{"formula": "ReNb2WSe8", "sg": "P-6m2", "xc": "LDA", "remark": "doubtful: it includes the strain energy of another functional's geometry", "formation energy from the elements [eV/atom]": -0.6}
{"formula": "ordered Ge0.375Sn0.375Si0.25", "sg": "Cm", "case": "+1% biaxial strain parallel to (001)", "xc": "PBEsol", "remark": "doubtful: the gap is so narrow that the bands may be crossed or inverted", "calculated minimum direct band gap [eV]": 0.059}
{"formula": "Fe3Ni", "sg": "R-3m", "xc": "MS0", "formation energy from the elements [eV/atom]": 0.0}
{"formula": "V8Ir", "sg": "I4/mmm", "xc": "PET-OMat-S (machine-learned potential)", "formation energy from the elements [eV/atom]": -0.2}
{"formula": "W5Al2C3", "sg": "R-3m", "case": "-4.5% biaxial strain parallel to (11-20)", "xc": "PBEsol", "average volume per atom [Å³/atom]": 12}
{"formula": "NbSnS2Se2", "sg": "P-3m1", "xc": "optB86b-vdW", "remark": "doubtful: it includes the strain energy of another functional's geometry", "formation energy from the elements [eV/atom]": -0.7}
{"formula": "ordered SnS0.2Se0.6Te0.2", "sg": "I4mm", "case": "-2% uniaxial strain parallel to [001]", "xc": "HSE03", "remark": "doubtful: the gap is so narrow that the bands may be crossed or inverted", "calculated minimum direct band gap [eV]": 0.145}
{"formula": "ordered CdHf0.5Ti0.5O3", "sg": "R3", "case": "-3% uniaxial strain parallel to [0001]", "xc": "PBEsol+DMFT", "largest long-lived d-shell local moment in the paramagnetic state [μ_B]": 0.000, "largest instantaneous d-shell magnetic moment [μ_B]": 1.165}
{"formula": "chalcopyrite ZnSiAs2", "case": "+3.6% strain along the [001] axis, no transverse cell relaxation", "xc": "HSE06", "average nearest-neighbor distance [Å]": 2.416, "shortest Zn–neighbor distance in the first coordination shell [Å]": 2.492, "longest center-to-vertex distance in the Zn coordination polyhedron [Å]": 2.492}
{"formula": "RbPbCl3", "sg": "R-3", "xc": "evGW0@r²SCAN", "calculated minimum direct band gap [eV]": 6.049}
{"formula": "ordered MgSi0.5Ge0.5PAs", "sg": "C2", "case": "C2 chemical order, 67% hetero-pairs", "xc": "HSE06", "length of lattice vector a [Å]": 8.235, "b-axis length [Å]": 10.64, "cell length c [Å]": 5.790, "volumetric mass density [g cm⁻³]": 3.318, "average nearest-neighbor distance [Å]": 2.364}
{"formula": "BaCaRuInO6", "sg": "F-43m", "xc": "rVV10", "remark": "not the ground state", "largest single-site spin moment (m_max) [μ_B]": 1.959}
{"formula": "Ag2ScGaS4", "sg": "I-42m", "xc": "r²SCAN", "bulk modulus [GPa]": 65}
{"formula": "C16H10HgN4S4", "sg": "C2", "xc": "HSE06+D3", "calculated minimum direct band gap [eV]": 3.608}
{"formula": "C8H6Br4", "sg": "P-1", "case": "at 4 GPa", "xc": "r²SCAN+D3(BJ)", "average volume per atom [Å³/atom]": 12, "experiment": "C8H6Br4 (P-1) at ambient pressure: volume = 14.70 Å³/atom (100 K, diffraction)"}
{"formula": "Cs2MnCl4", "sg": "I4/mmm", "xc": "r²SCAN", "remark": "not the ground state", "bulk modulus [GPa]": 21}